PBE run on orthorhombic Si₂CSn (Pmm2, orthorhombic) finished: mean atomic volume = 17.9 A^3/atom
r2SCAN run on orthorhombic Li₂GeO₃ (Cmc2₁, orthorhombic), +1% biaxial strain in the (010) plane finished: mean atomic volume = 10.7 A^3/atom [expt.: unstrained Li2GeO3 (Cmc21): volume = 10.66 Å³/atom (diffraction)]